Computed values

VSe2 (No. 58); r²SCAN+rVV10; cell volume per atom: 20.1 A^3/atom
NaCa2Zn2Ga9 (Immm); r2SCAN; cell volume per atom: 18.9 A^3/atom
AgGePH3I3 (Cc); HSE06; cell volume per atom: 29.1 A^3/atom
RhPd2As6 (No. 14); r2SCAN; cell volume per atom: 18.0 A^3/atom
NiCd7Si8As12P4 (No. 1); B3LYP; cell volume per atom: 23.8 A^3/atom
Ba6Zn6Ge6O23(O2) (No. 1); r2SCAN; cell volume per atom: 15.6 A^3/atom
AcBiO2Te (No. 63); r²SCAN+rVV10; cell volume per atom: 22.3 A^3/atom
rutile-type ZrO2 (No. 136); r²SCAN+rVV10; cell volume per atom: 12.8 A^3/atom; vs observed: ZrO2 (P21/c): volume 11.88 Å³/atom (diffraction)
MoSi2N4 (No. 194); r²SCAN+rVV10; cell volume per atom: 10.2 A^3/atom
SrBi7V8O32 (No. 1); r2SCAN; cell volume per atom: 13.4 A^3/atom
trigonal Se; r²SCAN+rVV10; cell volume per atom: 27.0 A^3/atom; vs observed: volume 27.26 Å³/atom (diffraction)
YHf2Ta4N8 (No. 10); r2SCAN; cell volume per atom: 12.0 A^3/atom
CdZn2Be2S5 (No. 4); r²SCAN+rVV10; cell volume per atom: 18.1 A^3/atom
Cu6Cd6Al5GeS18 (No. 6); HSEsol; cell volume per atom: 20.3 A^3/atom
Y3AlO6 (No. 36); HSE06; cell volume per atom: 13.0 A^3/atom
SnGe4Si3 (No. 38); r²SCAN+rVV10; cell volume per atom: 22.8 A^3/atom